{"compound": "monoclinic IrScO4(001) surface", "space_group": "No. 14", "system": "7.0 Å thick layer", "method": "WC", "remark": "doubtful: it includes the strain energy of another functional's geometry", "surface energy [J/m²]": 1.4}
{"compound": "monoclinic Ga2AgLa8(100) surface", "space_group": "No. 12", "system": "18.1 Å thick layer", "method": "vdW-DF2", "work function [eV]": 2.3}
{"compound": "orthorhombic PtNbSi(010) surface", "space_group": "No. 62", "system": "7.6 Å thick layer", "method": "DFT (r2SCAN)", "computed band gap [eV]": 0.0}
{"compound": "tetragonal SnCo2Mn", "space_group": "No. 123", "system": "V(Mn) (q = 0) center, relative to the pure elements, supercell of 32 atoms", "method": "DFT (r2SCAN)", "defect formation energy [eV]": 3.1}
{"compound": "hexagonal MoWCr2N4", "space_group": "No. 187", "method": "DFT-PBEsol", "elastic constant C33 [GPa]": 793.5, "elastic constant C44 [GPa]": 237.9, "Poisson's ratio (Hill average)": 0.239, "longitudinal speed of sound in a polycrystal [km/s]": 8.254, "transverse speed of sound in a polycrystal [km/s]": 4.830, "elastic Debye temperature [K]": 766.8}
{"compound": "fcc Tm", "method": "DFT-PBEsol", "volume [Å³ per atom]": 32, "measured": "Tm (P63/mmc): volume = 30.10 Å³/atom (diffraction)"}
{"compound": "tetragonal GaIr2YSi", "space_group": "No. 129", "system": "Sc(Y) center, substitution level 1/8", "method": "BEEF-vdW", "density of states within about 0.4 eV of the Fermi level [states/eV per atom]": 0.445}
{"compound": "trigonal Ni5Pd2Co7", "space_group": "No. 156", "method": "DFT-PBEsol", "lattice constant a [Å]": 2.520, "lattice constant c [Å]": 28.33}